| formula | space group | case | theory | remark | result | experimental value |
|---|---|---|---|---|---|---|
| BiAg2SbO6 | No. 146 | - | LDA | - | ΔH_f -1.1 eV/atom | - |
| MoWS2Te2 | - | two-dimensional crystal, in-plane strain: +4.8%, biaxial | r2SCAN | - | E_vac − E_VBM 5.2 eV | - |
| Ag2Li3F5 | No. 71 | -0.8% (001) biaxial strain | PBEsol | - | longest Ag–X distance (X = first-shell neighbor) 2.624 Å; perpendicular strain ε_⊥ along the (001) normal 0.667 % | - |
| Pb2W | No. 181 | - | PBE | - | elastic modulus C33 181.2 GPa; elastic modulus C44 32.17 GPa; polycrystalline Poisson's ratio ν (Hill average) 0.351; polycrystalline P-wave velocity 3.025 km s⁻¹; polycrystalline transverse sound velocity 1.448 km s⁻¹; Debye characteristic temperature from elastic data 171.1 K | - |
| NbTi5C3N3 | No. 8 | -2.4% uniaxial strain parallel to [100] | MS2 | - | D(E) averaged from about 0.4 eV below to about 0.4 eV above E_F 0.321 states/eV per atom | - |
| L21 AlRu2Nb | - | - | PBE | - | D(E) averaged from about 0.2 eV below to about 0.2 eV above E_F 0.072 states/eV per atom | - |
| Ag2Sc | No. 139 | - | revTPSS | - | D(E) averaged from about 0.2 eV below to about 0.2 eV above E_F 0.394 states/eV per atom; Fermi-surface average of v_F 5.257 10⁵ m/s | - |
| FeI3O9 | No. 173 | - | PBE | not the ground state | cell length a 9.391 Å; unit-cell parameter c 5.329 Å; volumetric mass density 4.737 g/cm^3; mean nearest-neighbor separation 1.891 Å | FeI3O9 (phase not stated): density 4.8 g/cm³ (293 K) |
| Al2GaYN4 | No. 25 | - | PBEsol | doubtful: the gap is so narrow that the bands may be inverted | hole effective mass (harmonic mean over directions) 0.410 m_e | - |
| VSe2 | - | two-dimensional crystal, in the unit cell of SnSe2 | PBE | - | D(E) averaged from about 0.2 eV below to about 0.2 eV above E_F 1.302 states/eV per atom; spin polarization near E_F 91.47 %; max. atomic spin moment m_s 1.444 Bohr magnetons | - |
| MgS | No. 186 | - | HSE06@PBE | - | calculated direct gap E_g,dir 4.377 eV | - |
| gamma-Nb5Si3 | - | -3% (11-20) biaxial strain | LDA | doubtful: the average over energy may be far from the value at the Fermi level itself, and can even change the other way | D(E) averaged from about 0.4 eV below to about 0.4 eV above E_F 0.671 states/eV per atom | - |
| Tl2OsCl3Br3 | Fmm2 | +3.6% biaxial strain in the (001) plane | PBEsol | - | volume 27 Å³ per atom | - |
| NbTaHf2N4 | No. 187 | - | PET-MAD-S 1.6 (machine-learned potential) | - | ΔH_f -1.6 eV/atom | - |
| ScY2AlO6 | R3 | - | SevenNet-l3i5 (machine-learned potential) | - | isotropic shear modulus μ (Hill approximation) 66.07 GPa; polycrystalline Young's modulus (Hill) 174.3 GPa; elastic modulus C11 276.0 GPa; elastic modulus C12 142.1 GPa; elastic modulus C13 101.3 GPa; elastic modulus C33 223.5 GPa | - |
| α-Ga4GeO8 | C2/m | +2% biaxial strain in the (010) plane | PBEsol | - | cell length a 12.49 Å; lattice constant b 2.981 Å; unit-cell parameter c 9.598 Å; volumetric mass density 5.438 g/cm^3; mean nearest-neighbor separation 1.872 Å; d_min(Ga–first shell) 1.829 Å | Ga4GeO8 (C2/m): a = 12.169, b = 3.005, c = 9.414 Å (diffraction, on the paper's own axes) |